DFT results

[PBEsol] ZrTiIr6 in R-3m, 2 + 2 superlattice: density of states within about 0.4 eV of the Fermi energy = 0.721 states/eV per atom
[PBEsol] YLuTa2N4 in P-6m2, (2+2) SL: density of states within about 0.4 eV of the Fermi energy = 0.046 states/eV per atom
[r2SCAN] Ba2Sr2Hg3Ga in Pm, (2+2) SL: density of states within about 0.4 eV of the Fermi energy = 0.816 states/eV per atom
[WC] ScNi4Zn in F-43m: density of states within about 0.4 eV of the Fermi energy = 0.779 states/eV per atom
[MS-PBEl] LaPdGe2Si in I4mm: density of states within about 0.4 eV of the Fermi energy = 0.275 states/eV per atom
[PBEsol] Sc3TiNiPt in P4/mmm, 1 + 1 superlattice (remark: doubtful): density of states within about 0.4 eV of the Fermi energy = 0.914 states/eV per atom, max. atomic spin moment ms = 0.836 Bohr magnetons
[mBEEF] BaSrGa6Al2 in P4mm, (1+1) SL: density of states within about 0.4 eV of the Fermi energy = 0.271 states/eV per atom
[r2SCAN+rVV10] beta-V2N in P-31m: density of states within about 0.4 eV of the Fermi energy = 0.568 states/eV per atom
[rev-vdW-DF2] A15 V3Pd: density of states within about 0.4 eV of the Fermi energy = 1.374 states/eV per atom
[HSEsol] MnCoSi in P6_3/mmc: density of states within about 0.4 eV of the Fermi energy = 0.239 states/eV per atom, spin polarization near the Fermi level = 0.14 %, max. atomic spin moment ms = 3.631 Bohr magnetons; vs experiment: MnCoSi (Pnma): ordered moment = 2.6 μB (for Mn, 4.2 K, neutron diffraction)
[LDA] PtZnO2 in R-3m: density of states within about 0.4 eV of the Fermi energy = 0.623 states/eV per atom
[LDA] Hf2Zr2CuZnGa2 in R-3m, (2+2) SL: density of states within about 0.4 eV of the Fermi energy = 0.692 states/eV per atom